First-principles data

Task: estimate the DFT (PBEsol) result for rhombohedral Ti7WC4 (space group R3m) (remark: doubtful: the average over energy may be far from the value at the Fermi level itself, and can even change the other way).
Answer: density of states N(E) averaged over approximately EF ± 0.4 eV 0.617 states/eV per atom

Q: What does rev-vdW-DF2 give for Pt substituting for Ni in NiSc (space group P4/mmm) (under +3% of biaxial strain in the (001) plane, 25% Pt)?
A: The density of states N(E) averaged over approximately EF ± 0.4 eV is 0.702 states/eV per atom.

Task: estimate the DFT (PBEsol) result for BaCaNb2O6 (space group P4/mmm).
Answer: density of states N(E) averaged over approximately EF ± 0.4 eV 0.241 states/eV per atom

Task: estimate the DFT (PBEsol) result for the N(i)[0] defect in orthorhombic ordered W0.5Mo0.5 (space group Cmme) (in-plane biaxial strain of -1.6%, (001) orientation (pseudocubic {110}), 36-atom simulation cell).
Answer: density of states N(E) averaged over approximately EF ± 0.4 eV 0.562 states/eV per atom

Q: What does DFT (PBE) give for the Ca(Ba) defect in cubic BaTaO3 (space group Pm-3m) (site fraction 1/8) (remark: doubtful)?
A: The density of states N(E) averaged over approximately EF ± 0.4 eV is 0.265 states/eV per atom.

Task: estimate the SCAN result for trigonal TiPtSe2Te2 (space group P3m1).
Answer: density of states N(E) averaged over approximately EF ± 0.4 eV 0.348 states/eV per atom

Q: What does DFT (PBEsol) give for Pt substituting for Co (site 3 of 3) in Co3NiB2 (space group Cmmm) (5.56% Pt)?
A: The density of states N(E) averaged over approximately EF ± 0.4 eV is 0.977 states/eV per atom, the spin polarization near the Fermi level is -40.47 %, the net spin magnetic moment per cell is 15 Bohr magnetons and the largest local magnetic moment (spin contribution) is 0.980 Bohr magnetons.

Task: estimate the DFT-LDA result for the C(B) defect in T2-V5B2Si (x_C = 12.5%).
Answer: density of states N(E) averaged over approximately EF ± 0.4 eV 0.432 states/eV per atom

Q: What does DFT (r2SCAN) give for the As(Si) defect in MnP-type platinum silicide (site fraction 1/16)?
A: The density of states N(E) averaged over approximately EF ± 0.4 eV is 0.251 states/eV per atom.

Task: estimate the DFT (PBEsol) result for cubic MnFe3 (space group Pm-3m) (remark: doubtful).
Answer: density of states N(E) averaged over approximately EF ± 0.4 eV 1.553 states/eV per atom, VRH shear modulus G 175.8 GPa, Young's modulus (Voigt–Reuss–Hill average) 446.0 GPa, mixing energy relative to Fe and Mn in the Fm-3m structure -21.88 meV/atom, Poisson's ratio (Voigt–Reuss–Hill average) 0.269 and aggregate compressional wave velocity VP 7.747 km s⁻¹

Q: What does DFT (PBEsol) give for AlB2-type chromium diboride?
A: The density of states N(E) averaged over approximately EF ± 0.4 eV is 0.739 states/eV per atom, the spin polarization near the Fermi level is 44.23 %, the largest local magnetic moment (spin contribution) is 0.647 Bohr magnetons, the Drude plasma energy ħω_p averaged over directions is 5.567 eV, the intraband plasma energy for polarisation parallel to the basal plane is 5.185 eV and the intraband plasma energy for polarisation parallel to the c axis is 6.263 eV.
Measurements on it find an ordered moment of 0.5 μB (hexagonal C32 (AlB2-type), single crystal, for Cr, neutron scattering).

Task: estimate the DFT-LDA result for the V(In)[0] defect (site 2 of 2) in monoclinic Ni6In2BiSb (space group P2) (supercell size: 30 atoms).
Answer: density of states N(E) averaged over approximately EF ± 0.4 eV 0.709 states/eV per atom

Q: What does PW91 give for W substituting for Nb in NbMoN2 (space group Pmm2) (1 in 8)?
A: The density of states N(E) averaged over approximately EF ± 0.4 eV is 0.414 states/eV per atom.

Task: estimate the DFT (PBEsol) result for the Hf(Zr) defect in cubic ZrNb2 (space group Fd-3m) (x_Hf = 25%).
Answer: density of states N(E) averaged over approximately EF ± 0.4 eV 1.549 states/eV per atom

Q: What does DFT (PBEsol) give for the Ni(Fe)[0] defect in awaruite (Ni3Fe) (supercell size: 32 atoms)?
A: The density of states N(E) averaged over approximately EF ± 0.4 eV is 0.963 states/eV per atom, the spin polarization near the Fermi level is -57.31 %, the net spin magnetic moment per cell is 34.97 Bohr magnetons and the largest local magnetic moment (spin contribution) is 2.849 Bohr magnetons.

Q: What does DFT (r2SCAN) give for a neutral O vacancy in BaTa3O6 (space group Cm) (30-atom cell)?
A: The density of states N(E) averaged over approximately EF ± 0.4 eV is 0.345 states/eV per atom.